Calculated properties

formula & space group & case & observed & functional & remark & result \\
\hline
CaCoO$_{2}$ & P4/mmm, no. 123 & ε_[100] = +2%, uniaxial & - & DFT-PBE & - & net spin moment 0.49 Bohr magnetons per atom \\
YF3 & P-3m1 & at 12 GPa & YF3 (Pnma) at ambient pressure: highest zone-centre phonon = 514 cm⁻¹ (295 K, polarized Raman) & DFT (LDA) & without LO-TO splitting & ω$_{max}$(Γ) 538 cm^-1 \\